compound & space group & system & theory & result & experiment \\
\hline
OsGe & P213 & (110) surface & r2SCAN meta-GGA & work function 5.1 eV & - \\
monoclinic Cd$_2$ZnTe$_3$ & Cc, #9 & - & r2SCAN+rVV10 & density 5.77 g/cm³; energy above competing phases 4 meV/atom; cohesive energy 2.49 eV/atom & - \\
orthorhombic cadmium orthosilicate (010) & Pnma, #62 & - & r2SCAN meta-GGA & ionization potential 6.1 eV & - \\
cubic boron nitride & - & - & r2SCAN meta-GGA & bulk modulus 392 GPa & bulk modulus = 401 GPa (zincblende, ceramic) \\
monoclinic Al$_5$Si$_{18}$C$_{20}$PN$_4$ & Pm, #6 & - & HSE06 hybrid DFT & calculated band gap 2.7 eV & - \\
tetragonal Sc$_4$Te$_4$Se & I4/m, #87 & - & r2SCAN meta-GGA & shear modulus 36 GPa; Young's modulus 88 GPa & - \\
hexagonal Mo$_3$Ge$_2$N$_2$ (0001) & P$\bar{6}$m2, #187 & sites: 1 & the study of adsorption in the RPA (on RPBE's orbitals and r2SCAN's structures) & adsorption energy of CO in the RPA 0.39 eV & - \\
hexagonal Ti$_3$Si$_2$ & P6$_3$mc, #186 & - & DFT-LDA & volume 15 Å³ per atom & - \\
orthorhombic germanium(IV) sulfide & Ibam, #72 & - & HSE06 hybrid DFT & calculated band gap 3.0 eV & GeS2 (amorphous): optical gap = 3.07 eV \\
orthorhombic Al$_3$AsP$_2$ & Cmc2$_1$, #36 & - & r2SCAN+rVV10 & volume 21 Å³ per atom & - \\
Rh2CuAuZn2Ge & Imm2 & - & r2SCAN meta-GGA & bulk modulus 173 GPa & - \\
monoclinic Nb$_7$Pd$_4$Pt$_{12}$Au$_4$ & Cm, #8 & - & r2SCAN meta-GGA & density 16.20 g/cm³; energy above competing phases 36 meV/atom; cohesive energy 5.88 eV/atom; states at Fermi level 0.55 per eV per atom & - \\